DFT results

| compound | symmetry | functional | remark | result | expt. |
|---|---|---|---|---|---|
| Ti₂RhIrSb₂ | #6 | HSE06 | - | calculated smallest direct gap 1.59 eV; calculated energy gap including spin-orbit interaction 1.52 eV; calculated spin-orbit-corrected direct band-gap energy 1.52 eV | - |
| KAlSiO₄ | #159 | HSE06 | - | calculated smallest direct gap 6.34 eV; calculated energy gap including spin-orbit interaction 6.34 eV | - |
| K3Cu2Cl9 | P-3m1 | HSE06 | - | calculated smallest direct gap 1.30 eV | - |
| EuAlF5 | Immm | HSE06 | - | calculated smallest direct gap 3.20 eV | - |
| RbSmCdSe₃ | #63 | r2SCAN+rVV10 | 4f levels left out | calculated smallest direct gap 2.46 eV | - |
| Rb₂CdBr₂Cl₂ | #139 | HSE06 | - | calculated smallest direct gap 4.30 eV; calculated energy gap including spin-orbit interaction 4.01 eV | - |
| Rb₃Sm₂ErS₆ | #12 | r2SCAN+rVV10 | 4f levels left out | calculated smallest direct gap 2.90 eV | - |
| V₉S₈ | #1 | HSE06 | - | calculated smallest direct gap 0.78 eV | - |
| Ag₂HfTe₃ | #11 | HSE06 | - | calculated smallest direct gap 0.71 eV; calculated energy gap including spin-orbit interaction 0.69 eV; calculated spin-orbit-corrected direct band-gap energy 0.71 eV | - |
| Na₂Sr₃NpS₆ | #12 | HSE06 | - | calculated smallest direct gap 2.91 eV | - |
| Ag2Sb2S5 | P-1 | HSE06 | - | calculated smallest direct gap 1.70 eV; calculated energy gap including spin-orbit interaction 1.04 eV; calculated spin-orbit-corrected direct band-gap energy 1.64 eV | - |
| 24R-SiC | R3m | HSE06 | - | calculated smallest direct gap 3.81 eV; calculated energy gap including spin-orbit interaction 2.60 eV | band gap 2.73 eV (24-layer polytype, optical); SiC (3C, F-43m): smallest direct gap 6.0 eV (298 K) |
| CsRb₃W₂S₈ | #164 | HSE06 | - | calculated smallest direct gap 2.97 eV; calculated energy gap including spin-orbit interaction 2.87 eV; calculated spin-orbit-corrected direct band-gap energy 2.96 eV | - |
| Ca₄PbPo₅ | #139 | HSE06 | - | calculated smallest direct gap 1.30 eV; calculated energy gap including spin-orbit interaction 0.25 eV; calculated spin-orbit-corrected direct band-gap energy 0.38 eV | - |
| CsNa₂AlSb₂ | #72 | r2SCAN+rVV10 | - | calculated smallest direct gap 1.39 eV; calculated energy gap including spin-orbit interaction 1.22 eV | - |
| AgHg(CO3)2 | C2/c | HSE06 | - | calculated smallest direct gap 1.35 eV; calculated energy gap including spin-orbit interaction 1.31 eV | - |
| C₄₀H₂₄F₄N₂O₈Rh₂ | #2 | HSE06 | - | calculated smallest direct gap 2.08 eV; calculated energy gap including spin-orbit interaction 2.04 eV | - |
| yttrium monobromide | #166 | r2SCAN+rVV10 | - | calculated smallest direct gap 0.95 eV | - |
| Sr2ScO3F | P4/nmm | HSE06 | - | calculated smallest direct gap 5.50 eV; calculated energy gap including spin-orbit interaction 5.22 eV | Sr2ScO3F (K2MgF4-type layered perovskite, I4/mmm): band gap 5.38 eV (powder, diffuse reflectance spectroscopy) |
| KCoP3O9 | P-6c2 | HSE06 | - | calculated smallest direct gap 5.06 eV | - |
| lanthanum chromate(V) | #14 | HSE06 | - | calculated smallest direct gap 2.40 eV | - |
| BaYCu2O5 | P4/mmm | HSE06 | - | calculated smallest direct gap 1.50 eV | - |
| Ba₃Sc₂O₅Br₂ | #139 | HSE06 | - | calculated smallest direct gap 5.47 eV; calculated energy gap including spin-orbit interaction 5.23 eV | - |
| C2H6F3NOSi | P21/c | HSE06 | - | calculated smallest direct gap 7.58 eV; calculated energy gap including spin-orbit interaction 7.55 eV | - |